Lattice constant a: calculated and measured

GdNi9In2 (P4/mbm)
- calculated, PBE+U: 8.233 Å
- expt.: 8.232 Å (YNi9In2 type)

YNi2B2C (I4/mmm)
- calculated, PBE0: 3.542 Å
- calculated, HSE06: 3.544 Å
- calculated, r2SCAN: 3.519 Å
- expt.: 3.53 Å (body-centered tetragonal, single crystal, x-ray diffraction)
- expt.: 3.527 Å (100 K)
- expt.: 3.528 Å (polycrystal, X-ray diffraction)

CoPt3 (Pm-3m)
- calculated, LDA: 3.801 Å
- calculated, r2SCAN: 3.87 Å
- calculated, PBEsol: 3.828 Å
- expt.: 3.831 Å (Cu3Au (L1_2) type, ordered at 700 C)
- expt.: 3.84 Å (L1_2)

CuAl2-type FeSn2
- calculated, PBEsol: 6.434 Å
- expt.: 6.52 Å (CuAl2 type (C16))
- expt.: 6.53 Å (C16 type)
- expt.: 6.539 Å (C16)
- expt.: 6.533 Å (CuAl2 type)